Calculated properties

Calculations on ErO₄Sb in P-1 with the study of doping limits (r²SCAN, against HSE06's band edges) yield an n-type doping limit below the conduction band minimum of 0.05 eV.

With r²SCAN, we obtain for Ga8Zr32BN24 in P-6m2 (no spin) an E_f of -1.58 eV per atom.

With RPA, on RPBE's structures, we obtain for Al₂TiZn(111) surface in P4/mmm a ΔE_ads of CO at the RPA level of -1.21 eV.

With G0W0@r²SCAN, we obtain for AsInSeZn in Pmn2₁ a calculated Eg^QP (G₀W₀) of 1.14 eV.

With r²SCAN, we obtain for Cr₅Si(01-11) surface in P-3m1 a surface energy per unit area of 2.51 J/m².

With r²SCAN, against HSE06's band edges, we obtain for Clᵢ in Al₂Ge₂O₇ in C2/c a donor level below the CBM of 3.24 eV, a defect acceptor level above the valence band edge of 2.38 eV and a min(ET − EV, EC − ET) for the deepest defect level of 2.38 eV.

Calculations on BaF₈Sc₂ in C2/m with r²SCAN yield a Wulff-shape surface energy Σγ_hkl A_hkl/ΣA_hkl of 0.487 J/m², a dominant facet family's share of the equilibrium crystal shape (ECS) area of 26 %, a flatness of the equilibrium crystal shape of 1.07, a Wulff shape elongation of 1.21, a Wadell sphericity of the Wulff polyhedron of 0.93 and a formation energy of a 5 nm nanoparticle of -4.204 eV per atom.

With HSE06, we obtain for AgZnGaS3 in C2221 a calculated direct gap Eg^dir of 2.44 eV.

Calculations on In2Ta2NbS6 in R32 with r²SCAN+rVV10 yield a crystallographic density Dx of 6.17 g/cc, an energy above the convex hull of competing phases of 15 meV atom⁻¹, a cohesive energy (E_coh) of 5.38 eV per atom and a DOS(EF) of 0.25 per eV per atom.

Calculations on Mn2TiO4 in P4322 (face: (1 1 0)) with r²SCAN+U yield an overpotential for the oxygen evolution reaction (OER) of 0.87 V, a free energy change from *OH to *O of 2.10 eV and an OH adsorption free energy of 0.55 eV.

With r²SCAN, we obtain for the (001) surface of Sc5Sb4S in I4/mmm (remark: on the first side of (001), N next to Sc, H to Sb and Sc) a dissociative chemisorption energy of NH₃ with fragments on neighbouring sites at the r²SCAN level of 0.80 eV.

Calculations on Pd₃S₄Sm in Pm-3n with r²SCAN yield a crystallographic density Dx of 6.58 g/cc, an energy above the convex hull of competing phases of -21 meV atom⁻¹ and a DOS(EF) of 0.43 per eV per atom.

With G0W0 with spin-orbit coupling, we obtain for aluminum arsenite (AlAsO₃) in Pnma a calculated Eg of 5.37 eV.

With r²SCAN, we obtain for NiTe₂V in Pmna a crystallographic density Dx of 6.57 g/cc, an energy above the convex hull of competing phases of 14 meV atom⁻¹, a cohesive energy (E_coh) of 3.88 eV per atom and a DOS(EF) of 0.18 per eV per atom.

With r²SCAN+rVV10, we obtain for As₈Ga₃₁Sb₂₄W in Cm a shear modulus G of 34 GPa and a Young's modulus of elasticity of 87 GPa.

Calculations on AgIn₃P₂Te₂ in Cm with r²SCAN yield a magnetic moment of 0.00 μB/atom.

Calculations on 1T-zirconium disulfide in P-3m1 with r²SCAN's bands and phonons, by Fröhlich's formula yield a dimensionless Fröhlich carrier–phonon coupling (greater of αe and αh, r²SCAN phonons) of 1.7.

In experiments on Li2TeO4 (P4122), the volume is 10.82 Å³/atom (diffraction). With HSE06, we obtain for lithium tellurate (Li₂TeO₄) in P4₁22 an atomic volume of 10.8 Å^3/atom.

Calculations on CCoTh₂ in Cmcm with r²SCAN yield a compression modulus of 117 GPa.

Calculations on IrN₄₈W₂₃ in C222 with r²SCAN yield an E_f of -0.22 eV per atom.

Calculations on Cu₂O₁₁Ta₄(10-1) surface in C2/c with r²SCAN yield a surface energy per unit area of 1.08 J/m².

With r²SCAN+rVV10, we obtain for Ag₂GeS₂Se in Imm2 a magnetic moment of 0.00 μB/atom.

With r²SCAN, we obtain for Mg₂Ni₉Pr(11-20) surface in R-3m a work function of 3.82 eV.

Calculations on Ga2GeS in I-42d with evGW0 from r²SCAN yield an evGW0 direct band gap of 1.60 eV.